First-principles data

SrCo2GeAs (I4mm); DFT-r2SCAN; bulk elastic modulus: 69 GPa
HfGeTe3 (Pnma); r2SCAN+rVV10; bulk elastic modulus: 22 GPa
Y4Ni3Cu (#25); DFT-r2SCAN; bulk elastic modulus: 78 GPa
VFeCo2 (#123); DFT-r2SCAN; bulk elastic modulus: 192 GPa
HfNbCuSi2 (C2/m); DFT-r2SCAN; bulk elastic modulus: 180 GPa
Y2PdAg (#123); DFT-r2SCAN; bulk elastic modulus: 83 GPa
BaMgPt2Al (#119); DFT-r2SCAN; bulk elastic modulus: 78 GPa
Mo2N (#166); DFT-r2SCAN; bulk elastic modulus: 326 GPa [experiment: Mo2N (phase not stated): bulk modulus = 301 GPa]
C7H12O10PbS (P-1); r2SCAN+rVV10; bulk elastic modulus: 32 GPa
K2Ag2ThTe4 (C2/m); r2SCAN+rVV10; bulk elastic modulus: 29 GPa
V2Si (#62); DFT-r2SCAN; bulk elastic modulus: 142 GPa
KAg2PSeS3 (#8); DFT-r2SCAN; bulk elastic modulus: 39 GPa
Ti2Ru3Ge (Cmmm); DFT-r2SCAN; bulk elastic modulus: 238 GPa
LaMg2Ru (#63); DFT-r2SCAN; bulk elastic modulus: 49 GPa
BaRuZn3 (#221); DFT-r2SCAN; bulk elastic modulus: 69 GPa
NiNbO4 (I41md); r2SCAN+U; bulk elastic modulus: 182 GPa
Mg2RuGe (#194); DFT-r2SCAN; bulk elastic modulus: 97 GPa
Ca(N3)2 (#70); DFT-r2SCAN; bulk elastic modulus: 52 GPa [experiment: bulk modulus = 31 GPa]
Sc2ZrInN (#123); DFT-r2SCAN; bulk elastic modulus: 125 GPa
Y4NiGe8 (Pmm2); DFT-r2SCAN; bulk elastic modulus: 84 GPa
Gd (#225); DFT-r2SCAN; bulk elastic modulus: 34 GPa [experiment: Gd (P63/mmc): bulk modulus = 38 GPa (ultrasonic wave)]
huntite-type NdFe3(BO3)4; r2SCAN+U; bulk elastic modulus: 178 GPa
Nb6W (#148); DFT-r2SCAN; bulk elastic modulus: 191 GPa
Rh2SiBi (#26); DFT-r2SCAN; bulk elastic modulus: 142 GPa